{"formula": "Cu2Ga3", "sg": "P-3m1", "case": "+2.25% uniaxial strain along [0001], other dimensions held", "xc": "PET-OMAD-S (machine-learned potential)", "remark": "without LO-TO splitting", "highest-frequency Γ mode without LO–TO splitting [cm-1]": 196}
{"formula": "BaGa2InZn", "sg": "Imm2", "xc": "MACE-MPA-0 (machine-learned potential)", "volume per atom [Å^3/atom]": 24.6}
{"formula": "zinc-blende gallium(III) arsenide", "sg": "F-43m", "case": "+3.6% [111] uniaxial strain, lateral dimensions fixed", "xc": "DFT (LDA)", "lowest ω_opt(Γ) (< 0 if imaginary) [cm-1]": 252.2}
{"formula": "SnCl2 (tin(II) chloride)", "sg": "C2/m", "xc": "r2SCAN+rVV10", "volume per atom [Å^3/atom]": 27.0, "observed": "SnCl2 (Pnma): volume = 26.49 Å³/atom (diffraction)"}
{"formula": "NaHSe", "sg": "P21/m", "xc": "AFQMC", "cohesive energy of the solid [eV atom⁻¹]": 2.735}
{"formula": "S4Se2TiV2", "sg": "P-3m1", "xc": "PBEsol+DMFT", "calculated bandgap [eV]": 0.00}
{"formula": "BaCdOSe", "sg": "P63mc", "case": "+1.5% biaxial strain in the (0001) plane, other dimensions held", "xc": "r2SCAN+D4", "static relative permittivity": 11.6}
{"formula": "CuGa2Ir2Ti2V", "sg": "P-4m2", "xc": "DFT (r2SCAN)", "volumetric mass density [g/cm3]": 10.78, "mean nearest-neighbour distance [angstrom]": 2.628, "cell parameter a [angstrom]": 4.295, "length of lattice vector c [angstrom]": 6.131, "average of the 8 shortest interatomic distances from the V site [angstrom]": 2.651}